| crystal | symmetry | functional | bulk modulus [GPa] | experimental value |
|---|---|---|---|---|
| YScInAl | P4mm | SevenNet-0 (machine-learned potential) | 62 | - |
| Mg2Zn2SeTe3 | Cm | MACE-MPA-0 (machine-learned potential) | 42 | - |
| CdHg4Zn3S8 | R3m | PBEsol | 65 | - |
| Sc₂Zn₂AsSbO₂ | P4mm | PBEsol | 80 | - |
| V₆PtMg | Pm-3 | MACE-MPA-0 (machine-learned potential) | 138 | - |
| Mg4Ag5PdSn2 | Cm | PBEsol | 82 | - |
| RuAl | R-3m | PBEsol | 221 | RuAl (Pm-3m): bulk modulus = 208 GPa (polycrystal, experimental column of Table 8) |
| Sr₂SnGaSi | Pm | PBEsol | 43 | - |